Calculated properties

| compound | space group | case | experiment | functional | remark | ΔHf [eV/atom] |
|---|---|---|---|---|---|---|
| rhombohedral HfZrCN | No. 160 | - | - | DFT (PBEsol) | - | -1.49 |
| nisbite (nickel diantimonide) | - | - | formation enthalpy -74.1 kJ/mol (ε) | DFT (PBE) | - | -0.20 |
| ZrSnS4 | - | 2D sheet | - | DFT (PBE) | doubtful: it includes the strain energy of another functional's geometry | -0.91 |
| Pr2Ni2I | P63/mmc | - | - | PET-OMat-S (machine-learned potential) | - | -0.72 |
| tetragonal Li2ClBr | No. 123 | - | - | DFT (PBE) | - | -1.72 |
| Ge3Si | P3m1 | - | - | DFT-LDA | doubtful: it includes the strain energy of another functional's geometry | 0.04 |
| tetragonal NbMoV8Si6 | No. 121 | - | - | PET-MAD-S 1.6 (machine-learned potential) | - | -0.56 |
| orthorhombic Cu2GaAlO4 | No. 58 | - | - | DFT (PBEsol) | - | -1.77 |
| monoclinic ZnSnAsP | No. 9 | - | - | DFT (r2SCAN) | - | -0.27 |
| In2Ga3AlP6 | Cm | - | - | BLYP | doubtful: it includes the strain energy of another functional's geometry | -0.38 |
| monoclinic In4TeSeS2 | No. 8 | 2D sheet, 1 layer | - | r²SCAN+D3(BJ) | - | -0.58 |
| orthorhombic MgZnO2 | No. 26 | - | - | PBEsol+D3(BJ) | doubtful: it includes the strain energy of another functional's geometry | -2.13 |
| ScInAlN3 | P3m1 | - | - | DFT (PBEsol) | - | -1.01 |
| alpha-cadmium sulfate | No. 31 | - | formation enthalpy -926.17 kJ/mol (298 K) | DFT (PBE) | doubtful: it includes the strain energy of another functional's geometry | -1.35 |
| rhombohedral Ti2Pt2GeSi | No. 160 | - | - | DFT (PBEsol) | - | -0.93 |
| Mo2S3Se | P21/m | sheet, 1 layer | - | PET-MAD-S 1.6+D3(BJ) (machine-learned potential) | - | -0.91 |
| Ge4SSeTe2 | Pm | sheet, 1 layer | - | rev-vdW-DF2 | - | -0.10 |
| triclinic LuScSiGeO7 | No. 1 | - | - | vdW-DF | doubtful: it includes the strain energy of another functional's geometry | -2.95 |
| β-yttrium disilicate | No. 12 | - | - | DFT (PBEsol) | - | -3.33 |
| ferroelectric LiNbO3 | R3c | - | formation enthalpy -1342 kJ/mol (rhombohedral, powder, 298 K, oxide melt solution calorimetry with thermochemical cycle) | DFT (PBEsol) | - | -2.68 |
| orthorhombic InAlN2 | No. 33 | - | - | PET-MAD-S 1.6 (machine-learned potential) | - | -0.87 |
| monoclinic Ge2Bi2Se2Te3 | No. 8 | - | - | SevenNet-0 (machine-learned potential) | - | -0.21 |
| rhombohedral Lu2InSbO6 | No. 146 | - | - | DFT (PBE) | - | -2.32 |
| hexagonal NbWMo2S8 | No. 187 | - | - | DFT (r2SCAN) | doubtful: it includes the strain energy of another functional's geometry | -1.01 |